compound & space group & case & method & remark & result & experimental value \\
\hline
BaTa2O6 & C2/m & - & r²SCAN+D3(BJ) & doubtful & hole mass (harmonic mean over directions) 1.317 m_e & - \\
Hf2TiTe6 & P-3m1 & - & rev-vdW-DF2 & - & lowest optical phonon at the zone centre (negative if imaginary) 24.13 cm⁻¹ & - \\
1T-HfS2 & P-3m1 & at 2 GPa & HSE06+D3 & - & theoretical band gap 1.65 eV & HfS2 (CdI2-type layered hexagonal, P-3m1) at ambient pressure: band gap = 2.01 eV (single crystal, 300 K, optical absorption) \\
GeSiC & P3m1 & external pressure of 9 GPa & LDA & - & theoretical band gap 0.00 eV & - \\
ordered TiS1.5Se0.5 & P-3m1 & at the lattice parameters of Hf2S3Se & HSE06+D3(BJ) & - & theoretical smallest direct gap 0.845 eV & - \\
SrCa3Ge2O8 & Pm & on the lattice of SrCa3Sn2O8 & r²SCAN & - & lowest optical phonon at the zone centre (negative if imaginary) -194.2 cm⁻¹ & - \\
LiSrSb & P4/nmm & - & HISS+SOC & without LO-TO splitting & highest zone-center phonon frequency 361 cm-1 & - \\
La4N2Te3 & C2/c & - & optB88-vdW & doubtful: it includes the strain energy of another functional's geometry & formation energy -1.71 eV/atom & - \\